ordered Sc0.6In0.4N (R-3m), +1.5% biaxial strain in the (0001) plane, other dimensions held / GGA-PBE (remark: without LO-TO splitting) / highest optical phonon frequency at Γ 581 cm^-1
YScAl2N4 (Pmmm) / GGA-PBEsol / calculated VBM–CBM gap 0.65 eV
B20 RuSi, +3.6% biaxial strain in the (001) plane / r²SCAN (remark: doubtful: so small a gap may close between the k-points) / calculated VBM–CBM gap 0.02 eV [expt.: unstrained RuSi (P213): band gap 0.31 eV (activated resistivity)]
SnSSe (Cc), -1.6% uniaxial strain along [010] / PBE0 / calculated VBM–CBM gap 3.16 eV [expt.: SnSSe (alloy, P-3m1): band gap 1.59 eV (nanostructure, diffuse reflectance)]
ordered Hf0.5Zr0.5Se2 (Pmmn) / GGA-PBEsol / calculated lowest direct bandgap 0.196 eV
TiSiN2O (P21) / r²SCAN0 / calculated VBM–CBM gap 4.76 eV
SnGe2O6 (C2), +2.4% biaxial strain in the (001) plane, other dimensions held / r²SCAN / hole effective mass (harmonic mean over directions) 4.496 mₑ
Cu2O (Pn-3m), +1.5% uniaxial strain along [111] / rigid-ion Morse (force field) (remark: without LO-TO splitting) / highest optical phonon frequency at Γ 704 cm^-1 [expt.: unstrained Cu2O (cuprite, Pn-3m): highest zone-centre phonon 605 cm⁻¹ (single crystal, infrared reflectance with Kramers-Kronig transformation)]
BiAlO3 (R3m) / GGA-PBEsol / a-axis length 5.355 Å / cell length c 6.703 Å / density 8.497 g cm⁻³ / average nearest-neighbour interatomic distance 1.946 Å / shortest Bi nearest-neighbour distance 2.275 Å / longest Bi bond length in the first coordination shell 2.275 Å [expt.: BiAlO3 (perovskite, R3c): density 8.201 g/cm³ (from unit-cell volume)]
Mn3Ga (Pm) / r²SCAN / N(E) within ~0.2 eV of E_F 0.834 states/eV per atom / largest on-site spin moment 3.007 μ_B [expt.: Mn3Ga (I4/mmm): ordered moment 2 μB (powder, for Mn, neutron diffraction)]
WO3 (P4/nmm), +2.25% uniaxial strain along [001], other dimensions held / PET-OMat-S (machine-learned potential) (remark: without LO-TO splitting) / highest optical phonon frequency at Γ 972 cm^-1
SrMg2Bi2 (P-3m1) / GGA-PBEsol / Hill shear modulus 23.55 GPa / polycrystalline Young's modulus (Hill) 58.14 GPa / elastic stiffness constant C11 70.01 GPa / elastic stiffness constant C12 23.32 GPa / elastic stiffness constant C13 20.47 GPa
Co6Pd (C2/m), -3% biaxial strain in the (100) plane / PET-OMat-S (machine-learned potential) / V/N 11.2 Å^3/atom
Zn4TeSSe2 (Pm) / GGA-PBEsol / V/N 22.8 Å^3/atom
HgS (P63mc) / SevenNet-l3i5 (machine-learned potential) / V/N 27.1 Å^3/atom [expt.: HgS (F-43m): volume 25.05 Å³/atom (diffraction)]
WC-type VN / vdW-DF-cx / V/N 8.4 Å^3/atom [expt.: VN (Fm-3m): volume 8.79 Å³/atom (diffraction)]